Ag2InGaSe4 (I-42m, #121)
functional: rMS-RPBEl
heat of formation: -0.34 eV per atom

Pb7S5Se2 (R3m, #160)
functional: HSE06 hybrid DFT
computed bandgap: 1.54 eV

Mg2Cd2ZnSe5 (I-4m2, #119)
functional: PET-MAD-S 1.6 (machine-learned potential)
heat of formation: -1.06 eV per atom

AuSn2Sb (R-3m, #166)
functional: LAK
volume per atom: 28.3 A^3/atom

Ag2CdSiSe3Te (Cm, #8), (100) in-plane biaxial strain of -1.5%
functional: PET-OMAD-S (machine-learned potential)
remark: without LO-TO splitting
ω_max(Γ): 401 cm^-1

RaSr2Se3 (P-3m1)
functional: DFT (PBEsol)
total (electronic + ionic) dielectric constant: 12.4

Ba2ZnAsP (Ima2)
functional: MS1
electron effective mass m*: 0.54 m_e

AgSnSb2 (Cmmm, #65)
functional: DFT-LDA
computed bandgap: 0.00 eV

Ti2PdAu3 (P4mm, #99)
functional: HSE06 hybrid DFT
heat of formation: -0.57 eV per atom

Sr2Au (Pnnm, #58), (010) plane strained biaxially by +2.4%, remaining dimensions unchanged
functional: DFT (PBEsol)
lowest Γ-point phonon frequency excluding acoustic modes (imaginary reported as negative): 26.59 cm^-1

Cu3Au-type CrPt3, (001) in-plane biaxial strain of -0.75%
functional: DFT-LDA
magnetic moment: 0.65 Bohr magnetons per atom
experimental value: unstrained CrPt3 (Cu3Au type, Pm-3m): saturation moment per atom 0.545 μB (0 K, ordered state)

BeAg2SiS4 (I-4, #82)
functional: r2SCAN meta-GGA
computed bandgap: 2.70 eV

SrSnSSe (Pmm2)
functional: DFT-LDA
remark: without LO-TO splitting
ω_max(Γ): 226 cm^-1

wurtzite CdTe, under 8 GPa
functional: r2SCAN meta-GGA
unit cell dimension a: 4.404 angstrom
cell length c: 7.288 angstrom
theoretical density: 6.511 g/cc
mean nearest-neighbour distance: 2.708 angstrom
smallest first-neighbour distance of tellurium: 2.708 angstrom
largest Te–ligand distance in the first coordination shell: 2.710 angstrom
experimental value: CdTe (P63mc) at ambient pressure: a = 4.57, c = 7.47 Å; CdTe (wurtzite, P63mc) at ambient pressure: density 5.9 g/cm³ (300 K)

In4NSb3 (R3m)
functional: PET-OMAD-S (machine-learned potential)
lowest Γ-point phonon frequency excluding acoustic modes (imaginary reported as negative): 24.63 cm^-1

RbY2TlSe4 (P-6m2, #187)
functional: PET-OMat-S (machine-learned potential)
remark: without LO-TO splitting
ω_max(Γ): 219 cm^-1

TiHfGaAl (Pmmm, #47)
functional: MACE-MPA-0 (machine-learned potential)
isotropic shear modulus μ (Hill approximation): 69.35 GPa
aggregate Young's modulus Y (VRH): 174.1 GPa
Hill-averaged Poisson ratio: 0.255
polycrystalline P-wave velocity: 5.176 km s⁻¹
transverse sound velocity v_t of the polycrystalline aggregate: 2.969 km s⁻¹
θ_D from the mean sound velocity: 381.5 K

LaFe2Al (R-3m, #166)
functional: DFT (PBEsol)
volume per atom: 18.6 A^3/atom

AgNi2Sn (P4/mmm, #123)
functional: PET-OMat-S (machine-learned potential)
lowest Γ-point phonon frequency excluding acoustic modes (imaginary reported as negative): 80.87 cm^-1

PbHfO3 (P2_1/m, #11)
functional: DFT-LDA
remark: doubtful: it includes the strain energy of another functional's geometry
heat of formation: -2.87 eV per atom

TiNi2Si (Fm-3m, #225)
functional: DFT (PBEsol)
electronic density of states near the Fermi level (within about 0.2 eV): 0.617 states/eV per atom
average Fermi velocity: 3.019 10⁵ m/s
isotropic shear modulus μ (Hill approximation): 32.77 GPa
aggregate Young's modulus Y (VRH): 93.45 GPa
C11: 220.4 GPa
C12: 204.1 GPa

In3AsSb2 (Pmm2, #25)
functional: PET-OMat-S+D3(BJ) (machine-learned potential)
volume per atom: 32.8 A^3/atom

Pb5Se4Te (R3m, #160)
functional: r2SCAN+rVV10
heat of formation: -0.40 eV per atom

TiSSe (Pnma, #62)
functional: DFT (PBEsol)
electronic density of states near the Fermi level (within about 0.4 eV): 0.268 states/eV per atom

Be2Sn2P3Bi (C2)
functional: LDA (VWN)
remark: doubtful: the gap is so narrow that the bands may be crossed or inverted
computed bandgap: 0.10 eV

GaBAl4N6 (Cm)
functional: vdW-DF3-opt2
heat of formation: -1.26 eV per atom

La2AlInO6 (R-3)
functional: PBEsol+SOC
computed E_g (direct): 4.284 eV

CrB-type VB, -2.4% uniaxial deformation along [010]
functional: HSE06 hybrid DFT
electronic density of states near the Fermi level (within about 0.2 eV): 0.200 states/eV per atom
average Fermi velocity: 4.677 10⁵ m/s
strain energy: 11.67 meV per atom
uniaxial normal stress (compression negative): -18.17 GPa

ScNiZn4 (P-6m2, #187), at the lattice parameters of YNiZn4
functional: r2SCAN meta-GGA
bulk resistivity at room temperature: 49.3 uOhm cm

BaSiTe3 (P-1)
functional: r2SCAN meta-GGA
remark: doubtful
directional harmonic mean hole mass ⟨1/m_h*⟩⁻¹: 0.487 m_e

La4Sc2O9 (P3m1, #156)
functional: DFT (PBEsol)
theoretical density: 6.097 g/cc
mean nearest-neighbour distance: 2.252 angstrom
unit cell dimension a: 3.768 angstrom
cell length c: 17.48 angstrom
Sc-site bond length averaged over the 4 nearest neighbours: 2.141 angstrom

TiZr3Pd2 (P4mm, #99)
functional: r2SCAN+SOC
volume per atom: 19.0 A^3/atom